DFT results

Crystal	Space group	Method	Remark	Result	experiment
Si7 Sn3	R3m	PET-OMat-S (machine-learned potential)	-	C44 37.42 GPa; Hill-averaged Poisson ratio 0.234; calculated Vickers hardness (empirical relation) 6.157 GPa; speed of sound (longitudinal, polycrystalline) 5.626 km s⁻¹; polycrystalline transverse sound velocity 3.313 km s⁻¹; Debye characteristic temperature from elastic data 375.3 K	-
In1 O2 Pb1	P4/mmm	MACE-MPA-0 (machine-learned potential)	-	C44 24.99 GPa; Hill-averaged Poisson ratio 0.312; speed of sound (longitudinal, polycrystalline) 3.551 km s⁻¹; polycrystalline transverse sound velocity 1.855 km s⁻¹; Debye characteristic temperature from elastic data 240.3 K	-
As1 Hg6 Sb3	R-3m	SevenNet-l3i5 (machine-learned potential)	-	C44 3.58 GPa; Hill-averaged Poisson ratio 0.451; speed of sound (longitudinal, polycrystalline) 2.173 km s⁻¹; polycrystalline transverse sound velocity 0.648 km s⁻¹; Debye characteristic temperature from elastic data 69.08 K	-
hexagonal-diamond Ge	-	GFN1-xTB (tight binding)	-	C44 26.74 GPa; Hill-averaged Poisson ratio 0.307; calculated Vickers hardness (empirical relation) 4.678 GPa; speed of sound (longitudinal, polycrystalline) 4.738 km s⁻¹; polycrystalline transverse sound velocity 2.501 km s⁻¹; Debye characteristic temperature from elastic data 287.2 K	Ge (Fd-3m): Poisson's ratio 0.28, microindentation hardness 7.8 GPa, longitudinal speed of sound 5.18 km/s (293 K), transverse speed of sound 3.26 km/s; Ge (diamond, Fd-3m): Debye temperature 378 K (0 K)
cubic TaC	-	PBE	-	C44 184.7 GPa; Hill-averaged Poisson ratio 0.221; speed of sound (longitudinal, polycrystalline) 6.592 km s⁻¹; polycrystalline transverse sound velocity 3.944 km s⁻¹; Debye characteristic temperature from elastic data 583.3 K	C44 190 GPa (B1, single crystal, neutron data), Poisson's ratio 0.24 (298 K), Debye temperature 616 K (calorimetric, per gram-atom basis, average or preferred value, low-temperature heat capacity)
In3 S1 Te2	P-3m1	SevenNet-l3i5 (machine-learned potential)	-	C44 20.05 GPa; Hill-averaged Poisson ratio 0.337; speed of sound (longitudinal, polycrystalline) 3.220 km s⁻¹; polycrystalline transverse sound velocity 1.598 km s⁻¹; Debye characteristic temperature from elastic data 175.8 K	-
Ag1 Mo1	P-6m2	SevenNet-l3i5 (machine-learned potential)	-	C44 32.98 GPa; Hill-averaged Poisson ratio 0.405; speed of sound (longitudinal, polycrystalline) 4.652 km s⁻¹; polycrystalline transverse sound velocity 1.861 km s⁻¹; Debye characteristic temperature from elastic data 245.9 K	-
CuCo3	R-3m	SevenNet-0 (machine-learned potential)	-	C44 15.17 GPa; Hill-averaged Poisson ratio 0.391	-
Au1 In1 Pd6	P4/mmm	SevenNet-0 (machine-learned potential)	-	C44 48.36 GPa	-
In1 O3 Sc1	R32	SevenNet-l3i5 (machine-learned potential)	-	C44 65.43 GPa; Hill-averaged Poisson ratio 0.326; speed of sound (longitudinal, polycrystalline) 6.752 km s⁻¹; polycrystalline transverse sound velocity 3.434 km s⁻¹; Debye characteristic temperature from elastic data 492.0 K	-
Ga5P3Sb2	R3m	PET-OMat-S (machine-learned potential)	-	C44 30.76 GPa; Hill-averaged Poisson ratio 0.254; calculated Vickers hardness (empirical relation) 5.071 GPa; speed of sound (longitudinal, polycrystalline) 4.673 km s⁻¹; polycrystalline transverse sound velocity 2.683 km s⁻¹; Debye characteristic temperature from elastic data 306.0 K	-
trigonal Te	P3221	PBEsol	-	C44 45.56 GPa; Hill-averaged Poisson ratio 0.236; speed of sound (longitudinal, polycrystalline) 3.204 km s⁻¹; polycrystalline transverse sound velocity 1.884 km s⁻¹; Debye characteristic temperature from elastic data 195.7 K	C44 31.2 GPa (trigonal, single crystal), Poisson's ratio 0.33 (hexagonal), longitudinal speed of sound 2610 m/s, transverse speed of sound 1.41 km/s (polycrystal, 98% dense, ultrasonic pulse-echo), Debye temperature 153 K (low-temperature value)
Ti2N	P-3m1	GFN1-xTB (tight binding)	doubtful: the cell is unstable against strain in DFT	C44 87.70 GPa; Hill-averaged Poisson ratio 0.305; speed of sound (longitudinal, polycrystalline) 7.983 km s⁻¹; polycrystalline transverse sound velocity 4.225 km s⁻¹; Debye characteristic temperature from elastic data 612.4 K	-
Be3 Hg1 S2 Te2	R3m	MACE-MPA-0 (machine-learned potential)	-	C44 24.58 GPa	-
C2 Ta1 V1	P4/mmm	PET-OMat-S (machine-learned potential)	-	C44 157.7 GPa	-
C5 Hf1 Ta4	R-3m	PET-OMAD-S (machine-learned potential)	-	C44 214.0 GPa	-